First-principles data

Compound & Symmetry & System & Theory & Remark & top zone-centre optical mode [cm⁻¹] & measured \\
\hline
CdHg3Te4 & P-4m2 & with the lattice vectors of MgHg3Te4 & PET-MAD-S 1.6 (machine-learned potential) & without LO-TO splitting & 144 & - \\
Y2ScAl6 & P6/mmm & - & PET-OMAD-S (machine-learned potential) & without LO-TO splitting & 400 & - \\
Cu2SiO3 & Cmc21 & ε_biax = +1.6% in the (100) plane & HSE06+D3(BJ) & without LO-TO splitting & 1116 & - \\
NaLi2Nb3O6 & Cm & - & GAM & without LO-TO splitting & 600 & - \\
Li2BaCdSb2 & C2/m & - & PBEsol & without LO-TO splitting & 339 & - \\
Ga5P4Sb & Imm2 & - & LDA & without LO-TO splitting & 385 & - \\
NiCuTe & F-43m & pressure: 10 GPa & SevenNet-l3i5 (machine-learned potential) & without LO-TO splitting & 199 & - \\
CdGeAsSb & Cc & +2% equibiaxial strain in (100), other strain components zero & r²SCAN & without LO-TO splitting & 233 & - \\
Mg2Zn2STe3 & Pm & - & r²SCAN & without LO-TO splitting & 315 & - \\
Na2CdZnP2 & P-6m2 & - & PBEsol & without LO-TO splitting & 345 & - \\
Hf2PdAg & P4/mmm & on the lattice of Lu2PdAg & PBEsol & without LO-TO splitting & 113 & - \\
In5P2AsSb2 & R3m & - & MACE-MPA-0 (machine-learned potential) & without LO-TO splitting & 310 & - \\
Na2TiCrTe4 & P2/m & - & MACE-MPA-0 (machine-learned potential) & without LO-TO splitting & 201 & - \\
InGaPSb & P2221 & - & r²SCAN & without LO-TO splitting & 299 & - \\
Sn2Si2CGe3 & Amm2 & -4.5% [001] uniaxial strain, lateral dimensions fixed & PBEsol & without LO-TO splitting & 538 & - \\
2H-WTe2 & P63/mmc & - & rVV10 & without LO-TO splitting & 231 & - \\
LuScTe2BrCl & Pmm2 & - & r2SCAN+D3(BJ) & without LO-TO splitting & 276 & - \\
cubic LaFeO3 & Pm-3m & - & rVV10+U & without LO-TO splitting & 586 & LaFeO3 (Pnma): highest zone-centre phonon 642 cm⁻¹ (at 80 K, by Raman scattering, on a powder) \\
Cu4SSeTe2 & P3m1 & ε_biax = +1% in the (10-10) plane & PBEsol & without LO-TO splitting & 285 & - \\
Ta2Si3C4Ge & I-4m2 & - & r²SCAN & without LO-TO splitting & 733 & - \\
Cs3AuI2 & I4/mmm & - & rev-vdW-DF2 & without LO-TO splitting & 75 & - \\
Te2SeSO8 & Cm & ε_biax = +2% in the (010) plane & r²SCAN & without LO-TO splitting & 967 & - \\
CdO & R3m & under uniaxial strain of -2% in the [0001] direction & PET-OMat-S+D3(BJ) (machine-learned potential) & without LO-TO splitting & 439 & unstrained CdO (rocksalt, Fm-3m): highest zone-centre phonon 262 cm⁻¹ (infrared measurements) \\
CdHg2Zn2Se5 & I-4m2 & +1% biaxial strain in the (001) plane & PBEsol & without LO-TO splitting & 207 & - \\
In3Al2P5 & I-4m2 & +1% biaxial strain in the (001) plane & PBEsol & without LO-TO splitting & 414 & - \\
In3GaSe2S2 & R3m & +3% uniaxial strain along [11-20] & r2SCAN+D3(BJ) & without LO-TO splitting & 286 & - \\
AuGa2AlAs4 & I-42m & - & PBEsol & without LO-TO splitting & 323 & - \\
TiNbMoPt & F-43m & - & SevenNet-l3i5 (machine-learned potential) & without LO-TO splitting & 213 & - \\
LaTi2Si4 & I4/mmm & - & PBEsol & without LO-TO splitting & 360 & - \\
CaZnAsF & P4/nmm & - & PET-OMAD-S (machine-learned potential) & without LO-TO splitting & 302 & - \\
YTiZr & P3m1 & - & SevenNet-l3i5 (machine-learned potential) & without LO-TO splitting & 179 & - \\
Rb2AcYSe4 & P2/m & - & SevenNet-l3i5 (machine-learned potential) & without LO-TO splitting & 156 & - \\